Calculated properties

Within DFT-PBEsol, BeSe2TeZn2 [P3m1, no. 156] is found to have a volume of 22.3 Å³ per atom. Within DFT-HSE06, Ir2Ru3Sc6 [Immm, no. 71] is found to have a volume of 17.6 Å³ per atom. Experiment gives RbGdS2 (R-3m) a volume of 27.71 Å³/atom (293 K, diffraction). Within MACE-MPA-0 (machine-learned potential), RbGdS2 [P63/mmc] is found to have a volume of 28.5 Å³ per atom. Experimentally, C10H6Cl2N2O4 (P-1) has a volume of 12.31 Å³/atom (275 K, diffraction). Within r2SCAN+D4, C10H6Cl2N2O4 [P-1, no. 2] is found to have a volume of 11.6 Å³ per atom. Cd2LaNi [Cmcm, no. 63] (ε_[010] = -0.75%, uniaxial) was studied in SevenNet-l3i5 (machine-learned potential), where its volume equals 22.4 Å³ per atom. Within MACE-MPA-0 (machine-learned potential), BaO9Pb2Sc4 [R-3m, no. 166] is found to have a volume of 14.6 Å³ per atom. Within r2SCAN+rVV10, Al4CuNi2 [R-3m, no. 166] is found to have a volume of 14.7 Å³ per atom. Measurements on OTi3 (P-31c) at ambient pressure find a volume of 13.72 Å³/atom (diffraction). OTi3 [R32, no. 155] (at 4 gigapascals) was studied in DFT-r2SCAN, where its volume equals 13.3 Å³ per atom. Within DFT-PBEsol, Si3Ti2Zr [I4/mmm, no. 139] is found to have a volume of 16.7 Å³ per atom. Within DFT-r2SCAN, V3PtB4 [Pmmm] is found to have a volume of 9.4 Å³ per atom. Ag4CuNiW2 [P4/nmm, no. 129] was studied in MACE-MPA-0 (machine-learned potential), where its volume equals 15.5 Å³ per atom. Within PET-OMat-S (machine-learned potential), Sr2Ti2Sb2OF2 [I4/mmm] (+2.25% biaxial strain in the (001) plane) is found to have a volume of 20.4 Å³ per atom.